DFT results

CsRbAgP (space group P2_1/m, no. 11) by HSE06 => theoretical band gap 1.73 eV
Rb2MgBr2Cl2 (space group I4/mmm) by LDA => volume 28.0 Å³ per atom
HfCo2Sn (space group Pm-3m) by PET-OMat-S (machine-learned potential) => bulk modulus 132 GPa
Co2TaSi2 (space group I4/mmm, no. 139), (100) plane strained biaxially by +2.4% by PBEsol => theoretical band gap 0.00 eV
Pt2Ni3Al5 (space group C2/m, no. 12) by r2SCAN => volume 12.9 Å³ per atom
rhombohedral V2O3, external pressure of 9 GPa by PBEsol => net magnetic moment 0.43 μB per atom
Ru12Al2In (space group I4/m) by r2SCAN => density 10.85 g/cm³, mean distance to the nearest neighbour 2.623 Å, lattice constant a 6.069 Å, lattice constant c 11.48 Å, mean distance from the In site to its 12 nearest neighbours 2.810 Å
MgZn2Se2Te (space group P3m1, no. 156) by HSE06 => formation energy -0.91 eV per atom
Y5Zr3N8 (space group R-3m, no. 166) by PET-MAD-S 1.6 (machine-learned potential) => volume 13.6 Å³ per atom
Zn2GaMg (space group Pmma, no. 51), +1% [001] uniaxial strain by HSE06 => volume 17.2 Å³ per atom
VHfS2Se2 (space group P-3m1, no. 164) by PBEsol (remark: doubtful: it includes the strain energy of another functional's geometry) => formation energy -1.12 eV per atom
CoAgInBi (space group Pmn21), -2.25% uniaxial strain along [100], other dimensions held by LDA => density of states within about 0.2 eV of the Fermi level 0.550 states/eV per atom, energy relative to the unstrained cell 4.241 meV/atom, uniaxial stress, positive in tension -3.170 GPa
Ti2Te3 (space group R-3, no. 148) by r2SCAN+D3(BJ)-ATM => density of states within about 0.2 eV of the Fermi level 0.694 states/eV per atom
Hg2MgSeTe2 (space group P3m1, no. 156), at the lattice parameters of Hg2CdSeTe2 by HSE06 => theoretical band gap 0.54 eV
K3AuSn4 (space group Pmmn, no. 59), external pressure of 2 GPa by HSE06 => volume 33.4 Å³ per atom
laitakarite (Bi4Se3) (space group R-3m, no. 166), (10-10) plane strained biaxially by -1% by CHGNet 0.3.0+D3(BJ) (machine-learned potential) => volume 30.1 Å³ per atom [lab value: unstrained Bi4Se3 (R-3m): volume = 30.08 Å³/atom (diffraction)]
TbCuAs2 (space group P4/nmm, no. 129), (001) plane strained biaxially by +0.75% by PBEsol => volume 18.1 Å³ per atom [lab value: unstrained TbCuAs2 (P4/nmm): volume = 18.83 Å³/atom (293 K, diffraction)]
In3AlSb4 (space group P2/m), +2.4% shear strain between [100] and [010] by PBEsol => density of states within about 0.2 eV of the Fermi level 0.598 states/eV per atom, energy relative to the unstrained cell 1.123 meV/atom, shear stress 0.542 GPa
FeCu3Ni3 (space group I4mm, no. 107) by r2SCAN => density of states within about 0.2 eV of the Fermi level 0.899 states/eV per atom, spin polarisation near the Fermi level -52.17 %, largest spin moment on one atom 2.972 μB
K2LaNb5O15 (space group P4/mbm, no. 127), under biaxial strain of -3.6% in the (001) plane, other dimensions fixed by r2SCAN => mean distance to the nearest neighbour 2.019 Å, shortest distance from O to its first shell of neighbours 1.871 Å, longest distance from O to its first shell of neighbours 1.981 Å
hcp Si by r2SCAN+rVV10 => volume 13.6 Å³ per atom [lab value: Si (Fd-3m): volume = 20.02 Å³/atom (300 K, diffraction)]
Sc3HfCo4 (space group Pmmm, no. 47), under biaxial strain of +1.5% in the (001) plane, other dimensions fixed by r2SCAN => density of states within about 0.2 eV of the Fermi level 0.351 states/eV per atom, spin polarisation near the Fermi level 40.13 %, largest spin moment on one atom 1.099 μB
Zr2Si (space group Pnma, no. 62), (001) plane strained biaxially by +2.4% by mBEEF => density of states within about 0.4 eV of the Fermi level 0.849 states/eV per atom
NdScAs (space group I4/mmm, no. 139) by HSE06 => density of states within about 0.2 eV of the Fermi level 0.396 states/eV per atom, spin polarisation near the Fermi level 58.29 %, largest spin moment on one atom 3.385 μB